DFT results

monoclinic ScSb₃Se₄Te₂ in Cm, -3% uniaxial strain along [010] / HSE06+D3 / theoretical smallest direct gap 1.194 eV
C2Cl4N3P in Cmcm, -1% uniaxial strain along [001] / DD-r2SCANH / theoretical smallest direct gap 6.915 eV
orthorhombic Cd₃HgS₄ in Pmm2 / HSE06 / theoretical smallest direct gap 1.620 eV / hole mass (harmonic mean over directions) 0.326 m_e
rhombohedral In₇P₄As₃ in R3m, R3m order with 14% unlike pairs / HSE06 / theoretical smallest direct gap 0.820 eV / energy relative to the R3m order with 29% unlike pairs -0.127 meV/atom
Ga4Al2AsSb5 in C2 / rev-vdW-DF2 / theoretical smallest direct gap 0.298 eV
hexagonal CaLiAs in P6̄m2 / PBEsol / theoretical smallest direct gap 1.048 eV
tetragonal NaAlSiSe₄ in I4̄, on the lattice of AgAlSiSe4 / r²SCAN / theoretical smallest direct gap 3.274 eV
orthorhombic Al₄GaNP₄ in Imm2, +1% uniaxial strain along [001] / HSE06@PBE / theoretical smallest direct gap 1.428 eV
tetradymite-type Sb2SeTe2 in R-3m / HISS+SOC (remark: doubtful: the gap is so narrow that the bands may be crossed or inverted) / theoretical smallest direct gap 0.028 eV [observed: band gap = 0.34 eV (296 K, optical transmission)]
NaAg2AlBr6 in Fm-3m / HSE06 / theoretical smallest direct gap 2.136 eV
monoclinic TlRbK₂Cl₄ in P2/m / DD-RSH-CAM / theoretical smallest direct gap 6.861 eV / median energy of the optical transitions 11.94 eV
rhombohedral HgIn₄P₄Se in R3m, on the lattice of HgIn4P4S / EV93 / theoretical smallest direct gap 0.920 eV
ZnAlInS2Te2 in C2 / HSE06@PBE / theoretical smallest direct gap 1.720 eV
tetragonal MgHg₂Be₂Se₅ in I4̄m2 / PBEsol / theoretical smallest direct gap 0.739 eV
orthorhombic Sc₂Se₂Te in Immm, +1% biaxial strain in the (001) plane / r2SCAN0 / theoretical smallest direct gap 3.024 eV
rhombohedral SiBiTe₃ in R3̄ / r²SCAN / theoretical smallest direct gap 1.129 eV [observed: band gap = 0.25 eV (infrared absorption edge)]
tetragonal Ba₄Zr₃Se₁₀ in I4/mmm / evGW@r2SCAN / theoretical smallest direct gap 1.256 eV
BaAs3 in P21/c / HSE06 / theoretical smallest direct gap 1.853 eV / median energy of the optical transitions 3.979 eV
monoclinic HgZnSe₂ in Cm, +1.5% uniaxial strain along [11-20] / HSE12 / theoretical smallest direct gap 1.008 eV
monoclinic Ag₂In₂Te₃Se in Pc / r2SCAN0 / theoretical smallest direct gap 1.996 eV
trigonal Ca₂BiI in P3m1 / SCAN / theoretical smallest direct gap 1.725 eV
Li2NbVS4 in P-6m2 / HSE06 / theoretical smallest direct gap 0.770 eV / hole mass (harmonic mean over directions) 0.775 m_e
monoclinic Pb₃Hg₃SeTe₅ in Cm / HSE06 / theoretical smallest direct gap 1.107 eV
trigonal InScB₂N₄ in P3m1, on the lattice of InAlB2N4 / PBEsol / theoretical smallest direct gap 1.357 eV
orthorhombic CuCd₂GaS₄ in Pmn2₁ / GW (G0W0 from r2SCAN) / theoretical smallest direct gap 1.520 eV / median energy of the optical transitions 6.379 eV
Ag2Li2TiS4 in I-42m, -2% uniaxial strain along [001] / PBE0 / theoretical smallest direct gap 3.874 eV / median energy of the optical transitions 6.682 eV
trigonal W₃S₅Se in P3m1 / HSE06+D3(BJ) / theoretical smallest direct gap 1.823 eV
Na5InF8 in R-3m, started as C2/m / sX-LDA / theoretical smallest direct gap 6.743 eV / median energy of the optical transitions 15.99 eV
PbMg2S3 in P3m1 / GLLB-SC / theoretical smallest direct gap 3.236 eV
MgCd4Zn3S8 in P3m1 / GLLB-SC / theoretical smallest direct gap 2.543 eV
cubic YDS in Fd3̄m, -0.5% uniaxial strain along [110] / HSE12s / theoretical smallest direct gap 7.181 eV
orthorhombic KLaTi₂O₆ in Amm2 / HSE06 / theoretical smallest direct gap 3.487 eV